First-principles data

B7NP6 (I-4m2) by r2SCAN => lattice parameter a 3.130 Å, c lattice constant 30.83 Å, density ρ 3.029 g/cm³, average distance from each atom to its closest neighbor 1.904 Å, shortest B–X distance (X in the first shell) 1.783 Å, maximum first-shell bond length around boron 1.938 Å
Ir-Pt compound IrPt5 (C2/m) by r2SCAN => lattice parameter a 9.187 Å, b lattice parameter 2.777 Å, c lattice constant 7.850 Å, density ρ 21.39 g/cm³, average distance from each atom to its closest neighbor 2.740 Å, conventional unit cell angle β 115.2 deg
Co-Pt-Pd compound Co2PtPd (P4/nmm) by PBEsol => lattice parameter a 2.654 Å, c lattice constant 14.48 Å, density ρ 13.65 g/cm³, average distance from each atom to its closest neighbor 2.547 Å
Mg3Cu2Zn2P4 (magnesium copper zinc phosphide) (P-3m1), -1.6% axial strain in the [11-20] direction by r2SCAN => lattice parameter a 3.916 Å, c lattice constant 13.51 Å, density ρ 4.257 g/cm³, average distance from each atom to its closest neighbor 2.438 Å, shortest Zn–X distance (X in the first shell) 2.382 Å, maximum first-shell bond length around zinc 2.849 Å
SrSnZr2O6 (strontium tin zirconium oxide) (R3), external pressure of 16 GPa by HSE06 => lattice parameter a 5.613 Å, c lattice constant 13.96 Å, density ρ 6.338 g/cm³, average distance from each atom to its closest neighbor 2.081 Å, shortest Sn–X distance (X in the first shell) 2.228 Å, maximum first-shell bond length around tin 2.228 Å
Nb-Au compound NbAu2 (P6/mmm), (0001)-plane biaxial strain: +3% by r2SCAN => lattice parameter a 4.801 Å, c lattice constant 2.714 Å, density ρ 14.92 g/cm³, average distance from each atom to its closest neighbor 2.714 Å, shortest Nb–X distance (X in the first shell) 2.714 Å, maximum first-shell bond length around niobium 3.086 Å [measured: unstrained NbAu2 (P6/mmm): a = 4.61, c = 2.72 Å (diffraction)]
Co8InSiAl6 (Fmmm), spins ferromagnetic by PBEsol => lattice parameter a 5.784 Å, b lattice parameter 8.034 Å, c lattice constant 15.96 Å, density ρ 6.952 g/cm³, average distance from each atom to its closest neighbor 2.437 Å
Fe-Co-Ni compound FeCoNi2 (I4/mmm), (001)-plane biaxial strain: -1.2% by r2SCAN => lattice parameter a 3.439 Å, c lattice constant 7.247 Å, density ρ 8.994 g/cm³, average distance from each atom to its closest neighbor 2.432 Å, shortest Ni–X distance (X in the first shell) 2.432 Å, maximum first-shell bond length around nickel 2.498 Å
CsGeO6Cl (P312), +0.8% axial strain in the [11-20] direction by HSE06 => lattice parameter a 4.718 Å, c lattice constant 6.800 Å, density ρ 4.245 g/cm³, average distance from each atom to its closest neighbor 1.838 Å, shortest Cs–X distance (X in the first shell) 3.016 Å, maximum first-shell bond length around cesium 3.022 Å
CdCu7O8 (cadmium copper oxide) (P3m1), (0001)-plane biaxial strain: -1% by r2SCAN => lattice parameter a 3.132 Å, c lattice constant 21.88 Å, density ρ 6.120 g/cm³, average distance from each atom to its closest neighbor 1.929 Å, shortest Cd–X distance (X in the first shell) 2.162 Å, maximum first-shell bond length around cadmium 2.181 Å
Ni3Ti-type TiPt3, (10-10)-plane biaxial strain: +1.5% by r2SCAN => lattice parameter a 5.527 Å, c lattice constant 9.183 Å, density ρ 17.08 g/cm³, average distance from each atom to its closest neighbor 2.761 Å, shortest Ti–X distance (X in the first shell) 2.763 Å, maximum first-shell bond length around titanium 2.820 Å [measured: unstrained TiPt3 (D0_24, Ni3Ti type, P63/mmc): a = 5.52, c = 9.029 Å]
C20H14N2S6 (P2_1/c), external pressure of 1.5 GPa by r2SCAN+D3(BJ) => lattice parameter a 11.79 Å, b lattice parameter 4.476 Å, c lattice constant 17.63 Å, density ρ 1.762 g/cm³, average distance from each atom to its closest neighbor 1.237 Å, shortest H–X distance (X in the first shell) 1.081 Å [measured: C20H14N2S6 (P21/c): a = 11.984, b = 4.793, c = 18.29 Å (single crystal, 271 K, single-crystal X-ray diffraction, on the paper's own axes)]